Simulation summary

Mg2TiN2 in P-3m1, trigonal
functional: r2SCAN with the coupling to phonons
electronic heat capacity coefficient calculated with r2SCAN, after any correction for spin-orbit interaction: 5.30 mJ/(mol K²)

MoO(PO4) in P4/n, tetragonal
functional: r2SCAN+rVV10
phonon mean free path at which the normalized cumulative κ_L reaches 0.5 (BTE with r2SCAN, T = 300 K): 42.9 nm
fractional four-phonon contribution to the inverse lifetime of heat-carrying phonons at 300 K from Boltzmann transport theory at the r2SCAN level: 6.9 %

Ca3ZnTe4 in P-43m, cubic
functional: r2SCAN+rVV10
ρ_calc: 3.67 g/cm³
energy relative to competing phases: 305 meV atom⁻¹
cohesive energy: 3.57 eV/atom

Na2HfWO6 in R-3, rhombohedral
functional: HSE06 hybrid DFT
calculated electronic band gap: 3.9 eV

La2Pd15Au2 in R-3m, rhombohedral
functional: r2SCAN, for the best-conducting or the mean polarisation
lowest plasmon energy (best-conducting or mean polarization): 8.50 eV

Y2MgCu2 in P4/mbm, tetragonal
functional: r2SCAN meta-GGA
E_f: -0.2 eV/atom

TaCoSi in Pnma
functional: r2SCAN meta-GGA
rigidity modulus: 150 GPa
Young's modulus (Y): 377 GPa

InAl2N3 in Cmc21
functional: DFT (PBEsol)
rigidity modulus: 95 GPa
Young's modulus (Y): 242 GPa

InSbS3(0 1 0) in Cmc2_1, orthorhombic
functional: r2SCAN+rVV10
specific surface energy: 0.1 J/m2

MgSb2O6 in P-31m, trigonal
functional: G0W0 from r2SCAN
G₀W₀ onset energy for fast impact ionization by hot electrons: 13.89 eV
calculated G₀W₀ QP energy gap taken as input to the ionization rates: 5.02 eV
hole energy at the onset of rapid impact ionization from G₀W₀: 8.1 eV
G0W0 quasiparticle lifetime of electrons 15 eV above the conduction band minimum: 5.63 fs
measured: MgSb2O6 (P42/mnm): optical gap = 4.3 eV (powder, optical)

wolframite-type ZnWO4, temperature: 300, mass of: Zn, mass: 183.8
functional: Boltzmann equation in r2SCAN, with Zn's mass set to 183.8
orientation-averaged phonon thermal conductivity at 300 K from the Boltzmann transport equation using r²SCAN and a modified mass for one element: 3.93 W/mK
lattice thermal conductivity along the most conductive direction at 300 K (BTE, r2SCAN, atomic mass of one element changed): 5.84 W/mK
lowest directional κ_L at 300 K (r2SCAN, phonon BTE, mass of one element altered): 2.22 W/mK
κ_L,max/κ_L,min at 300 K (r²SCAN, BTE, mass of one element modified): 2.63
κ_lat (avg., isotopically pure, 300 K, r2SCAN-BTE, mass of one element modified): 3.99 W/mK
mean fractional linewidth ⟨Γ/ω⟩ at T = 300 K from the phonon BTE (r2SCAN, one element assigned a different mass): 2.23 %

La4As3S in Cmmm, orthorhombic
functional: r2SCAN+rVV10
ρ_calc: 5.94 g/cm³
energy relative to competing phases: 3 meV atom⁻¹
cohesive energy: 5.67 eV/atom
N(E_F): 0.25 per eV per atom

Ca4Nb2O9 in P-3c1
functional: G0W0 with spin-orbit coupling
calculated electronic band gap: 6.4 eV

Fe4AlGe in C2/m
functional: time-dependent r2SCAN
main EELS peak energy (TDDFT): 20.7 eV

delta-Pd2Al3 in P-3m1
functional: vdW-DF-cx
E_f: -0.8 eV/atom

Sc2Cu17 in R-3m, rhombohedral
functional: r2SCAN meta-GGA
rigidity modulus: 46 GPa
Young's modulus (Y): 125 GPa

rock-salt HfB in Fm-3m
functional: r2SCAN meta-GGA
net magnetization: 0.0 Bohr magnetons per atom

CaIrSn in Pnma, orthorhombic
functional: r2SCAN+rVV10
calculated electronic band gap: 0.0 eV

Sc4PtAl in F-43m, cubic
functional: r2SCAN meta-GGA
bulk modulus B: 85 GPa

Sr4Cd3Tl in I4/mmm, tetragonal
functional: r2SCAN meta-GGA
v_F (rms): 5.94 10⁵ m/s
ω_p,a: 3.94 eV
ħω_p,b: 3.94 eV
unscreened plasma frequency along c: 3.97 eV

Sn5SbTe4(10-14) in R-3m, rhombohedral
functional: r2SCAN+rVV10
specific surface energy: 0.4 J/m2

SrW2O6 in C2/m
functional: r2SCANh
ε(0): 13

Y10Ta4O25 in Pm, (101) surface
functional: r2SCAN+rVV10
specific surface energy: 1.8 J/m2

sulvanite-type Cu3VTe4 in P-43m, temperature: 300
functional: Boltzmann equation in PBEsol
directionally averaged lattice thermal conductivity κ_l at 300 K from the phonon BTE with PBEsol force constants: 6.09 W/mK
smallest principal value of the PBEsol BTE lattice thermal conductivity tensor at 300 K: 6.09 W/mK
PBEsol-BTE phonon thermal conductivity anisotropy factor (maximum/minimum) at T = 300 K: 1.00
PBEsol-BTE average phonon linewidth normalized by frequency at 300 K: 0.89 %
relative contribution of phonon coherences to the lattice thermal conductivity at 300 K (BTE, PBEsol): 0.95 %